crystal	space group	case	observed	theory	remark	calculated band gap [eV]
TiZrSiGe(010) surface	P21/m, No. 11	thickness t = 7.4 Å	-	DFT-PBEsol	-	0.0
ordered W0.5Mo0.5S2	Pmmn, No. 59	-	W0.5Mo0.5S2 (alloy, P63/mmc): band gap = 1.4 eV (photoluminescence at ambient conditions)	DFT (LDA)	-	0.9
TiIrSi2	Pmc21	-	-	DFT (LDA)	-	0.0
GeBi2Te4	R-3m, No. 166	two-dimensional structure, 1L	bulk GeBi2Te4 (trigonal, R-3m): band gap = 0.19 eV	optB86b-vdW	-	1.0
ordered Zr0.5Ti0.5O2	Pc, No. 7	-	Zr0.5Ti0.5O2 (alloy, Pbcn): band gap = 3.65 eV (diffuse reflectance at room temperature)	DFT-PBE	-	2.8
ZnAg3(010) surface	C2/m, No. 12	thickness t = 5.7 Å	-	DFT (LDA)	-	0.0
cubic PtRb2I6(111) surface	-	thickness t = 19.3 Å	bulk PtRb2I6 (Fm-3m): band gap = 1.33 eV (powder)	HSE06@PBE	-	1.3
GeSiO4	F222	-	-	DFT-r2SCAN	-	4.6
SnCdNa2S4	I-42m, No. 121	-	-	PBE+D3(BJ)	-	2.0
chalcopyrite BeSiAs2	I-42d	(110) surface, 15.1 Å film	-	HSE06@PBE	-	1.0
ZnCd2S2Se	Cm, No. 8	-	-	HSE06@PBE	-	2.1
GaInTeS	R3m, No. 160	-	-	DFT (LDA)	-	0.3
CuPt-ordered InGaSb2	R3m	(11-20) surface, 8.9 Å film	bulk Ga0.5In0.5Sb (alloy, F-43m): band gap = 0.43 eV	DFT (LDA)	-	0.6
MgO	-	-	band gap = 7.7 eV (rock salt)	DFT-PBEsol	-	4.7
MoSeS	C2/m, No. 12	-	MoSeS (Janus 1H monolayer, P3m1): optical gap = 1.75 eV (monolayer, 77 K, photoluminescence)	HSE06@PBE	-	1.3
ordered Si0.5Ge0.5	Imm2, No. 44	-	Si0.5Ge0.5 (alloy, amorphous): optical gap = 1.43 eV (film, hydrogenated a-Si,Ge:H, about 50 at.% Ge, magnetron sputtered, Tauc plot)	DFT-PBEsol	doubtful: the gap is so narrow that the bands may be crossed or inverted	0.1
Al2ScGaB2N6	Cm, No. 8	-	-	DFT-HSE06	-	4.1
ZnPS3	C2/m, No. 12	-	band gap = 3.5 eV	DFT-HSE06	-	3.1
AlGaO3	R3c, No. 161	-	AlGaO3 (alloy, R-3c): band gap = 6.45 eV (film, XPS energy-loss onset)	DFT (LDA)	-	4.0
PbF2	-	(001) film, about 8 Å thick, with Sn for the outermost Pb	-	DFT-HSE06	-	5.0
ordered InSb0.5As0.5	P-4m2, No. 115	-	InSb0.5As0.5 (alloy, zinc blende, F-43m): band gap = 0.11 eV (film, 5 K, magneto-infrared transmission)	PBE+D3(BJ)	-	0.0
rutile ZnF2	P42/mnm, No. 136	-	band gap = 7.0 eV	HSE06@PBE	-	6.1
CoAs2(010) surface	P21/c, No. 14	thickness t = 11.6 Å	bulk CoAs2 (P21/c): band gap = 0.35 eV (thermal gap, approximate)	DFT-PBEsol	doubtful: the gap is so narrow that the bands may be crossed or inverted	0.1
rhombohedral MoS2	-	-	-	GW (G₀W₀@PBE)	-	1.1